## AlHMe2 adsorbed on hydroxylated anatase TiO2(001), with 4.7 terminal OH per nm², coverage 0.78 per nm², intact
RPBE-D3//r2SCAN+rVV10 results
remark: not checked against measurements; the real surface's reconstruction is left out; counts from the monomer, though the vapour can be largely dimers; at best metastable, as a reacted form is lower in r2SCAN+rVV10
E_ads (negative for stable adsorption): -1.36 eV

## nickel adatom layer on the silicon-terminated NiSi2(111) surface, surface cell area 1.15 nm²
RPBE//rev-vdW-DF2 results
remark: not checked against measurements; the surface itself rearranges
mean energy of formation per adsorbate from Ni(s) at 13.0 per nm²: -0.35 eV
mean energy of formation per adsorbate from Ni(s) at 15.6 per nm²: -0.36 eV
mean energy of formation per adsorbate from Ni(s) at 16.5 per nm²: -0.31 eV
mean energy of formation per adsorbate from Ni(s) at 18.2 per nm²: -0.23 eV

## c-Si, V_Si-Sb_Si associate, charge 0, spin 1/2, about Cs symmetry, nucleus: Si with 3 Si at 2.36 to 2.50 Å, 3.67 Å from the atom with the most spin, mean of 2 alike
r2SCAN on HSE06 geometries results
remark: the ground state is unsure; the isotropic part lacks core polarization
²⁹Si Fermi contact term: -18.0 MHz
silicon-29 dipolar hyperfine coupling constant (A∥ − A_iso)/2: -1.13 MHz

## BaPd2Bi2 (space group P21/m, monoclinic), crystal structure from r2SCAN, cell edges b, a, c in order of increasing length
r2SCAN + spin-orbit coupling + Boltzmann transport with a constant mean free path results
remark: the same calculation in r2SCAN missed its lab check; without dispersion, so weakly bound layers or chains may lie too far apart; so anisotropic that a polycrystal's value can lie far from the mean
direction-averaged ordinary low-field Hall coefficient RH at 295 K (negative for electrons): 1.80 ×10⁻¹⁰ m³/C

## the gas-phase dissociation c-Si6H12⁻ → H11Si6 (SMILES [SiH]1[SiH2][SiH2][SiH2][SiH2][SiH2]1) + H⁻, parent molecule: cyclohexasilane
ωB97M-V//ωB97X-D3(BJ) results
remark: not checked against measurements
dissociation energy (T = 0 K): 3.03 eV

## Ge wet-etch step modeled by Ge-Ge cleavage of the GeHF2-GeH3 cluster with F⁻(aq), extra explicit waters: 3, etchant: 1 M, mechanism: associative
PBE0-D3(BJ)/SMD//B3LYP-D4 results
remark: this method missed its lab check; the change with temperature is unreliable; B3LYP-D4 and ωB97M-V disagree, so the saddle may be misplaced; ωB97M-V's barriers for Ge and SiGe are far above those from measured etch rates
log₁₀(k_TST/s⁻¹) per bond (80 °C, [etchant] = 1 M): -8.0

## B33 HfNi (space group Cmcm), axes a < c < b
r2SCAN results
lattice parameter along the a axis: 3.213 Å
unit cell dimension b: 9.829 Å
cell length c: 4.049 Å
experiment: a = 3.22, b = 9.82, c = 4.12 Å (cell quoted from ICSD entry 638689, on the paper's own axes)

## amorphous fluorinated silicon oxide (SiOF) with 7 at.% fluorine (simulation cell Si36F8O68), one H2O molecule, guest stationary in the most stable position of one cell, its centre 2.64 Å from the nearest atom of the empty glass, nearest guest–host pair H–O at 1.91 Å
r2SCAN+rVV10 results
remark: the glass is a bond-switching model
7th highest harmonic eigenfrequency of the guest with the glass immobilised: 210 1/cm
8th highest harmonic eigenfrequency of the guest with the glass immobilised: 160 1/cm
9th highest harmonic eigenfrequency of the guest with the glass immobilised: 80 1/cm

## hydroxylated monoclinic (-111) HfO2 with surface densities of 2.3 × 10¹⁴ cm⁻² terminal OH, 2.3 × 10¹⁴ cm⁻² bridging OH and 2.3 × 10¹⁴ cm⁻² H2O, surface O atom (bonded to H and 2 Hf; donating an H bond to O; 1.0 Å below the surface's top heavy atom; one of 3 alike)
r2SCAN ΔSCF on r2SCAN+rVV10 geometries results
remark: its lab check passed, but had no case like this
oxygen 1s ionisation energy referred to the vacuum level and calibrated against one measured line: 536.33 eV
oxygen 1s core-electron binding energy shift (ΔCEBE) from the same level in the substrate: 1.60 eV
initial-state contribution to the substrate-referenced oxygen 1s binding-energy shift: 0.62 eV
final-state (screening) contribution to the O 1s binding energy shift from the substrate line: 0.98 eV

## Ag (space group Fm-3m, cubic), freestanding 3.08-nm-thick (111)-oriented thin film, 13 monolayers, 300 K, transport along [10-1]
r2SCAN results
remark: not checked against measurements
width-normalized ballistic conductance: 35.7 G₀/nm
ballistic conductance per unit cross-sectional area: 0.898 ×10¹⁵ S/m²
Sharvin conductance per unit area relative to the bulk value: 0.990
conductivity normalised by its bulk value at the same constant τ: 0.948

## a free-standing (011) film of 8 cation layers cut from monoclinic (P21/c) ZrO2, with 3 × (O added as a peroxide) on each face per 38 Å² cell
r2SCAN+rVV10 results
remark: not checked against measurements
ECoN in cation layer 1 from the surface (mean of both sides): 7.3
ECoN in cation layer 2 from the surface (mean of both sides): 7.1
ECoN in cation layer 3 from the surface (mean of both sides): 6.7
ECoN in cation layer 4 from the surface (mean of both sides): 6.6

## L21 ScNi2Ga
RPBE results
lattice parameter along the a axis: 6.112 Å
experiment: a = 6.025 Å